Computed values

Calculations on triclinic ordered In₃Ga₀.₅Al₁.₅BSb₆ (P1) with MACE-MPA-0 (machine-learned potential) yield a modulus of rigidity (Hill average) of 18.83 GPa, an E_Hill of 49.78 GPa, a maximum zone-centre vibrational frequency of the computational cell of 422.2 cm-1 and an excess enthalpy over a mechanical mixture of Cm In₂GaAlSb₄ and Cm In₂BAlSb₄ of -2.212 meV/atom.
With DFT (PBEsol), we obtain for orthorhombic ordered Mg₀.₈Cd₀.₂O (Immm) an atomic volume of 10.2 A^3/atom.
With DFT (r2SCAN), we obtain for a N atom occupying an O lattice site (next to 2 Zr) in orthorhombic ordered PbZr₀.₅Ti₀.₅O₃ (Pmm2) (16.7% N-doped) a net spin magnetisation per cell of 0.981 μ_B and a largest on-site spin moment of 0.540 μ_B.
With DFT (PBE), we obtain for As substituting for Se (next to 3 Bi and 3 Sb) in a sheet of GeBiSbSe4 (1 in 16) (remark: doubtful: the moment doesn't fit the electron count, so bands are partly filled on this k-mesh) a net spin magnetisation per cell of 0.588 μ_B and a largest on-site spin moment of 0.061 μ_B.
With DFT (PBEsol), we obtain for P substituting for Ge in B20 RuGe (P213) (1 in 16) a substitution energy of -0.35 eV.
Calculations on the (010) surface of MgZn3O4 (Amm2) (7.8 Å film) with DFT (PBEsol) (remark: doubtful: the cell's symmetry or starting geometry may have kept it from a lower structure) yield a specific surface energy of 2.80 J m⁻².
With PBE+D3(BJ), we obtain for monoclinic W₃S₄Se₂ (Cm) a formation energy from the elements of -0.81 eV/atom.
Calculations on orthorhombic FeCoPtNi (Pmmm) with DFT (PBEsol) yield a formation energy from the elements of -0.13 eV/atom.
With DFT (PBE), we obtain for the (010) surface of monoclinic ordered GeS₀.₅Te₀.₅ (Cm) (t_film = 6.0 Å) an ionisation energy of 5.01 eV.
With rSCAN, we obtain for an As atom occupying a P lattice site (next to 4 Ga) in tetragonal ordered Ga₀.₇₅Al₀.₂₅P (P4̄m2) (1 out of 16) (remark: doubtful: it includes the strain energy of another functional's geometry) a substitution energy of 0.15 eV.
With DFT (PBE), we obtain for a neutral N vacancy in Ta2CN (P3m1) (36-atom cell) a DOS within ~0.4 eV of EF of 0.476 states/eV per atom.
Calculations on the (100) surface of orthorhombic TiW (Cmmm) (t_film = 6.3 Å) with DFT (PBEsol) yield a work function Φ of 3.87 eV.
With DFT (r2SCAN), we obtain for Co substituting for Ag in AgI (F-43m) (1 in 16) a length of lattice vector a of 6.548 Å, an average distance from the impurity site to the 4 nearest atoms of 2.627 Å and a relative change in mean atomic volume of -1.297 %.
Calculations on a neutral Se vacancy (5-fold site) in La4Se3O4 (Amm2) (33-atom cell, from the pure elements) with MACE-MPA-0+D3(BJ) (machine-learned potential) yield an energy of formation of 0.99 eV.
With r2SCAN+rVV10, we obtain for a Sn atom occupying a Mo lattice site in hexagonal ordered W₀.₅Mo₀.₅N (P6₃/mmc) (12.5% Sn-doped) a DOS within ~0.4 eV of EF of 0.393 states/eV per atom.
With DFT (PBEsol), we obtain for the (11-20) surface of GdY2N3 (P-3m1) (6.9 Å film) a largest on-site spin moment of 6.782 μ_B.
With DFT (PBEsol), we obtain for a neutral vacant O site (site 4 of 5) in monoclinic SiO₂ (C2) (calculated in a cell of 24 atoms) an average outward relaxation of the first-neighbor shell around the defect of -0.280 Å and a maximum host-atom displacement Δr_max of 0.311 Å.
Calculations on a vanadium atom occupying a Zr lattice site (next to 4 S and 4 Se) in a sheet of ZrSeS₂ (1 out of 8) with WC yield a net spin magnetisation per cell of 1 μ_B and a largest on-site spin moment of 1.020 μ_B.
With PBE+D3(BJ), we obtain for the (110) surface of cubic NaLiSiH₆ (F4̄3m) (t_film = 5.0 Å) an electron affinity χ of 2.69 eV.
With DFT-LDA, we obtain for the (112̄0) surface of rhombohedral Y₂ClF (R3m) (t_film = 3.7 Å) a DOS within ~0.2 eV of EF of 1.095 states/eV per atom.
Calculations on the (100) surface of MgZnO2 (Pmn21) (6.6 Å film) with PBE0@PBE yield a calculated minimum direct energy gap of 4.692 eV. In experiments on MgZnO2 (alloy, P63mc), the band gap is 4.5 eV (film).
Calculations on tetragonal Hf₂CN (P4/mmm) with MACE-MPA-0 (machine-learned potential) yield a formation energy from the elements of -1.51 eV/atom.
Calculations on the (110) surface of W3Mo4 (C2/m) (12.9 Å film) with DFT (PBEsol) yield a work function Φ of 4.46 eV.
Calculations on the (11-20) surface of ScCu2N2Cl (P-6m2) (4.8 Å film) with AM05 yield a work function Φ of 4.50 eV.
With DFT (r2SCAN), we obtain for the (101̄0) surface of hexagonal ZrReSi (P6̄2m) (t_film = 18.0 Å) a DOS within ~0.2 eV of EF of 0.393 states/eV per atom.
Calculations on a N atom occupying an O lattice site (1-fold site) in orthorhombic BiAuO₃ (Ama2) (16.7% N-doped) with DFT (PBEsol) yield a length of lattice vector a of 5.662 Å, a lattice constant b of 13.37 Å, a lattice constant c of 3.896 Å and a relative change in mean atomic volume of -0.732 %.
Calculations on β-Ge₃N₄ with DFT (PBEsol) (remark: doubtful) yield a formation energy from the elements of -0.21 eV/atom. In experiments on Ge3N4 (phase not stated), the formation enthalpy is -63 kJ/mol.
With TPSS, we obtain for a neutral vacant Se site (6-fold site) in monoclinic BiSbSeTe₂ (Cm) (30-atom cell, μi = μi(pure element)) (remark: doubtful: it includes the strain energy of another functional's geometry) an energy of formation of 2.09 eV.
With DFT (r2SCAN), we obtain for the (110) surface of tetragonal Mo₂Cr (I4/mmm) (t_film = 6.5 Å) (remark: doubtful) a DOS within ~0.2 eV of EF of 1.002 states/eV per atom.
With DFT (PBE), we obtain for a (001) film of CsCl (about 11 Å thick, with Tl for the outermost Cs) a calculated minimum direct energy gap of 3.394 eV.
With MACE-MPA-0 (machine-learned potential), we obtain for monoclinic ordered Mg₀.₅Cd₀.₅Cu₂SiSe₄ (Pm) an atomic volume of 22.9 A^3/atom.
With DFT (PBEsol), we obtain for a Si atom occupying a P lattice site (site 2 of 2) in monoclinic ordered InP₀.₄As₀.₆ (Cm) (1 out of 6) (remark: doubtful) a substitution energy of 1.43 eV.